1. 4H-carborundum in P6_3mc, no. 186, +1.2% (0001) biaxial strain: DFT (PBE) (remark: without LO-TO splitting) highest phonon wavenumber at q = 0 (without LO–TO splitting) 883 1/cm [experimental value: unstrained SiC (3C (zinc blende), F-43m): highest zone-centre phonon 797.5 cm⁻¹ (292 K, FTIR reflectance)]
2. Mg2AsCl in P3m1, no. 156, -1.2% (0001) biaxial strain: PBE+D3(BJ) lowest Γ-point phonon frequency excluding acoustic modes (imaginary reported as negative) 86.49 1/cm
3. aluminium arsenide: MS2 atomic volume 23.0 Å3/atom [experimental value: volume 22.67 Å³/atom (diffraction)]
4. Mg4Hg2Se5Te in P3m1, no. 156: DFT (r2SCAN) formation energy -1.01 eV/atom
5. TaMoS2Se2 in P3m1, -4.5% biaxial strain in the (0001) plane: PBE+D3(BJ) atomic volume 17.8 Å3/atom
6. ScAl2BN4 in P3m1: r2SCAN+SOC formation energy -1.23 eV/atom
7. Ca2In2O5 (calcium indium oxide) in Ima2, no. 46, +1% (001) biaxial strain, out-of-plane dimension fixed: DFT (PBE) (remark: doubtful) direction-averaged hole mass mh (harmonic mean) 0.916 m_e
8. Cs2Cu2TiSe4 (cesium copper titanium selenide) in P4_2/mcm, no. 132: r2SCANh calculated band gap 2.17 eV